First-principles data

r2SCAN+rVV10 gives Na$_{3}$Mg$_{2}$(CN$_{2}$)$_{2}$(N$_{3}$)$_{3}$ (C2/m, No. 12) a density of 2.21 g/cm³, an energy above competing phases of 46 meV/atom and a cohesive energy of 4.64 eV/atom.

r²SCAN gives Be$_{7}$B$_{2}$Se$_{10}$ (C2, No. 5) a shear modulus of 56 GPa and a Young's modulus of 136 GPa.

r2SCAN+U gives NaFe4VO8 (C2/m) a formation energy of -1.9 eV per atom.

GGA-PBE predicts that Y3Rh2As2 (R-3m) has a largest atomic moment of 0.33 μB, a magnetisation of 0.05 T, a size of the spin polarisation at Fermi level of 29 % and a lead of parallel spins over the best other order of 0.0 meV per magnetic atom.

r2SCAN+rVV10 with independent particles and HSE06's gap, where absorption reaches 1 per μm predicts that CsOsTeO$_{6}$ (P4$_{1}$22, No. 91) (gap: HSE06, wavelength: 589, thickness: 500) (remark: by direct transitions alone, 0.08 eV above the indirect gap) has a photon energy at which absorption reaches 1 per μm of 1.93 eV.

GGA-PBE gives K$_{2}$LiInSb$_{2}$ (Ibam, No. 72) a volume of 33 Å³ per atom.

r²SCAN gives Lu2Ni2Ga (Immm) a net magnetic moment of 0.0 μB per atom.

r2SCAN+U gives Pb2TiTcO6 (Pnc2) a density of 8.67 g/cm³ and an energy above competing phases of 6 meV/atom.

r2SCAN+rVV10 predicts that double perovskite Cs$_{2}$NaYBr$_{6}$ has a volume of 35 Å³ per atom. As measured, Cs2NaYBr6 (Fm-3m) has a volume of 36.12 Å³/atom (diffraction).

r2SCAN+rVV10 predicts that GeAs$_{2}$Te$_{4}$ (C2/m, No. 12) has a calculated least direct gap of 0.35 eV.

GGA-PBE predicts that YSbF8 (P42/mmc) has a volume of 21 Å³ per atom.

r²SCAN predicts that MnTaN$_{2}$ (R-3m, No. 166) has a formation energy of -0.9 eV per atom.

r2SCAN+U predicts that Cr(SO$_{4}$)F (C2/c, No. 15) has a volume of 12 Å³ per atom.

r²SCAN gives AlB2-type GdB$_{2}$ a shear modulus of 122 GPa and a Young's modulus of 287 GPa.

HSE06 predicts that AlPO4 (P21) has a calculated band gap of 7.3 eV. When AlPO4 (phase not stated) is measured, the optical gap is 8.1 eV.

r²SCAN gives LiSr2Ag (Fm-3m) a volume of 33 Å³ per atom.